DFT results

Q: What does PBEsol give for YAuGa (P63/mmc)?
A: The DOS near EF (about ±0.2 eV) is 0.449 states/eV per atom, the Voigt–Reuss–Hill shear modulus is 52.62 GPa, the E_VRH is 134.0 GPa, the intraband plasma frequency ωp (isotropic average) is 5.197 eV, the free-carrier plasma energy in the ab plane is 4.293 eV and the unscreened plasma frequency along c is 6.646 eV.

Task: estimate the optB88-vdW result for Ti2CuAl (I4/mmm).
Answer: DOS near EF (about ±0.2 eV) 1.177 states/eV per atom and Fermi-surface average of vF 3.115 10⁵ m/s

Task: estimate the PBEsol result for orthorhombic Mo1 N1 Si1 W1 (Pmm2).
Answer: softest optical mode frequency at q = 0 (negative if unstable) 130.2 1/cm

Task: estimate the PBEsol result for θ-Al2Cu (I4/mcm) (at 3 GPa).
Answer: V/N 14.1 Å3/atom
When Al2Cu (I4/mcm) at ambient pressure is measured, the volume is 14.96 Å³/atom (diffraction).

Task: estimate the PBE0@PBE result for B1 SrTe (+1.2% (110) biaxial strain).
Answer: calculated direct gap Eg,dir 3.870 eV
In experiments on unstrained SrTe (Fm-3m), the smallest direct gap is 3.6 eV (optical spectroscopy).

Q: What does r2SCAN give for trigonal C1 N1 Nb1 W1 (P3m1)?
A: The E_f is -0.46 eV per atom.

Task: estimate the r2SCAN result for rhombohedral Ni1 Ru1 (R-3m).
Answer: ρλ perpendicular to the c-axis 4.635 10⁻¹⁶ Ω m² and (ρλ)_c 5.045 10⁻¹⁶ Ω m²

Q: What does PBEsol give for cubic Ge2 Ru1 W1 (Fm-3m)?
A: The unit-cell edge length a is 6.112 Å, the theoretical density is 12.52 g/cm3 and the average nearest-neighbour interatomic distance is 2.646 Å.